Cu1 Ge1 Se2 in R-3m, #166; r²SCAN; electronic density of states near the Fermi level (within about 0.2 eV) 0.538 states/eV per atom
Mo2 Nb1 O6 Ti1 in R3, #146; PBEsol; electronic density of states near the Fermi level (within about 0.2 eV) 0.677 states/eV per atom; near-E$_F$ spin polarization -15.46 %; largest atomic spin magnetic moment 0.438 μB
Ga2 In1 N6 Y3 in Amm2, #38; PET-OMat-S (machine-learned potential); atomic volume 15.2 A^3/atom
Ca3 Mn1 Ni1 O6 in R-3c, #167, -2.4% (11-20) biaxial strain; LAK (remark: not the ground state); net spin moment 0.45 μB/atom
Al1 Mo1 Nb2 in P4$_2$/mmc, #131; MS1; enthalpy of formation -0.14 eV/atom
Co1 Ni2 Pt1 Si4 in Pm, #6, +2% uniaxial strain parallel to [100]; MS2; electronic density of states near the Fermi level (within about 0.2 eV) 0.253 states/eV per atom
Ag2 Mg1 S4 Sn1 in P-42m, #111; rSCAN; computed minimum direct band gap 0.976 eV
Au2InSb in P4/mmm; r²SCAN; atomic volume 23.0 A^3/atom
Y2Cu2Cd in Immm; PET-OMat-S (machine-learned potential); VRH shear modulus G 26.34 GPa; polycrystalline Young's modulus (Hill) 70.24 GPa; isotropic Poisson ratio (VRH) 0.333; longitudinal wave velocity of the polycrystalline aggregate 4.006 km/s; speed of sound (shear waves, polycrystal) 2.005 km/s; θ$_D$^el 242.1 K
Na3AlF6 in I4/mmm; PET-MAD-S 1.6 (machine-learned potential); enthalpy of formation -3.28 eV/atom; vs experimental value: Na3AlF6 (P21/c): formation enthalpy = -3305.4 kJ/mol (298 K)
In2 Se2 Sn1 Te2 in I-4m2, #119; PBEsol; enthalpy of formation -0.25 eV/atom
CH8N4O4S in P-1, at 1 GPa; DD-r2SCANH; computed minimum direct band gap 9.481 eV
Ru2PdNi3GeSi2 in Amm2, Amm2 order with 33% unlike pairs; SOGGA (remark: doubtful: it includes the strain energy of another functional's geometry); enthalpy of formation -0.55 eV/atom
ZrGeO$_4$ (zirconium orthogermanate) in Cmmm, #65; PBEsol; lowest zone-center optical phonon frequency (negative if imaginary) 122.6 cm^-1; average electronic part of the relative permittivity 4.937; n$_∞$ (orientational average) 2.222
Co1 Ir1 Si2 V2 in P-4m2, #115, +1% uniaxial strain parallel to [110]; PBEsol; computed minimum direct band gap 0.332 eV
C$_6$N$_4$ (ethenetetracarbonitrile) in Pm-3m, #221; rVV10; atomic volume 6.7 A^3/atom
As2 Cd1 La1 Li1 in P3m1, #156, -1.5% (0001) biaxial strain; LDA; computed VBM–CBM gap 0.66 eV
C2 O4 Pd1 in P2$_1$/c, #14, with the lattice vectors of NiC$_2$O$_4$; PBEsol; ⟨d$_{NN}$⟩ 1.376 Å; mean bond length between the Pd site and its 6 nearest neighbours 2.136 Å
MnNi7 in Fm-3m, at 4 GPa; PBEsol+SOC; net spin moment 0.95 μB/atom
Mn1 U2 in P6/mmm, #191; vdW-DF-cx; net spin moment 0.37 μB/atom
Co2 In2 Pd1 Pt1 in P3m1, #156; r2SCAN+rVV10; atomic volume 15.6 A^3/atom
monoclinic Gd2O3 in C2/m; PBEsol; lattice parameter a 14.00 Å; lattice constant b 3.543 Å; cell parameter along the c axis 8.694 Å; calculated density 8.505 g/cc; ⟨d$_{NN}$⟩ 2.260 Å; interaxial angle β in the conventional cell 100.0 °; vs experimental value: a = 14.06, b = 3.572, c = 8.75 Å (powder X-ray diffraction, on the paper's own axes), density = 8.298 g/cm³ (monoclinic)
Bi3 Hg4 K1 in P4/mmm, #123; PET-OMat-S (machine-learned potential); bulk elastic modulus 31 GPa
C3 Si7 in Cm, #8; HSE06; computed VBM–CBM gap 0.00 eV
Hf6 N1 O1 in P-3, #147; PBEsol; electronic density of states near the Fermi level (within about 0.4 eV) 0.548 states/eV per atom; energy per atom referenced to the R-3 atomic arrangement 4.200 meV per atom
La1 Mg1 Pd2 in R-3m, #166; PBEsol; R(589 nm) 48.60 %; refractive index at 589 nm 2.188; k at 589 nm 2.620; refractive index at 193 nm 1.041; k at 193 nm 1.821
Cl6 Fr2 In1 K1 in Fm-3m, #225; PBEsol; median energy of optical transitions 9.325 eV; isotropic Poisson ratio (VRH) 0.314; longitudinal wave velocity of the polycrystalline aggregate 2.682 km/s; speed of sound (shear waves, polycrystal) 1.398 km/s; θ$_D$^el 145.7 K
ordered Mg$_{0.25}$Cd$_{0.75}$Se in C2/m, #12, +1% uniaxial strain parallel to [100]; HSE06; atomic volume 22.5 A^3/atom
cubic NaTaO3 in Pm-3m; LDA; bulk elastic modulus 222 GPa
Fe11 Ir4 Mn1 in Pm-3m, #221; r²SCAN; net spin moment 2.44 μB/atom
Ba1 Cu5 Mg1 P2 in P4/mmm, #123; MACE-MPA-0 (machine-learned potential); VRH shear modulus G 29.16 GPa; polycrystalline Young's modulus (Hill) 76.51 GPa; elastic modulus C$_{11}$ 128.4 GPa; elastic modulus C$_{12}$ 18.63 GPa; elastic modulus C$_{13}$ 58.70 GPa; elastic modulus C$_{33}$ 82.17 GPa
rutile-type nickelous fluoride; PET-OMat-S (machine-learned potential); atomic volume 11.5 A^3/atom; vs experimental value: volume = 11.12 Å³/atom (diffraction)